Computed values

When L12 Fe3Ga in Pm-3m (+1% biaxial strain in the (001) plane) is calculated with PET-OMat-S (machine-learned potential), the volume is 12.3 Å³/atom. Experiment gives unstrained Fe3Ga (Pm-3m) a volume of 12.67 Å³/atom (diffraction). We ran HSEsol on BaSrPtBr in No. 11 and found that its bulk modulus is 33 GPa. We ran rev-vdW-DF2 on AgBO2 in I-42d and found that its volume is 9.3 Å³/atom. We ran TASK on SrCuP in No. 216 and found that its mean electron effective mass is 0.15 m_e. We ran HSE on ScIr3 in No. 221 (with the lattice vectors of TiIr3) and found that its lowest optical phonon at the zone centre (negative if imaginary) is 149.7 cm⁻¹. We ran GGA-PBEsol on SnAgGe in No. 216 (remark: without LO-TO splitting) and found that its highest zone-center phonon frequency is 137 cm-1. When SnGe in P-3m1 (-0.8% biaxial strain in the (0001) plane) is calculated with BEEF-vdW, the density of states within about 0.2 eV of the Fermi level is 0.249 states/eV per atom, the mean Fermi velocity is 4.077 10⁵ m/s, the energy relative to the unstrained cell is 1.066 meV/atom and the mean in-plane stress, positive in tension is -0.645 GPa. We ran HLE16 on tetragonal YOF in P4/nmm and found that its mean electronic relative permittivity is 3.009, its long-wavelength refractive index (mean over directions) is 1.735 and its birefringence (extraordinary less ordinary index) is -0.141. When it is measured, the refractive index is 1.682 (tetragonal, at 589 nm, least principal value). We ran TASK on InAl3Sb2As2 in No. 156 and found that its hole mass (harmonic mean over directions) is 0.247 m_e. We ran GGA-PBEsol on ditantalum silicide (Ta2Si) in No. 140 (-1.5% (001) biaxial strain) and found that its lowest optical phonon at the zone centre (negative if imaginary) is 98.21 cm⁻¹. When Zn3Ag in No. 65 is calculated with GGA-PBEsol, the density of states within about 0.2 eV of the Fermi level is 0.253 states/eV per atom, the mean Fermi velocity is 10.76 10⁵ m/s, the Drude plasma energy (mean over directions) is 8.934 eV and the resistivity times mean free path, ρλ (mean over directions) is 8.245 10⁻¹⁶ Ω m². We ran GGA-PBEsol on MgCdZnS3 in No. 1 (with the lattice vectors of MgCdZnSe3) and found that its mean distance to the nearest neighbour is 2.486 Å and its mean distance from the S site to its 4 nearest neighbours is 2.549 Å.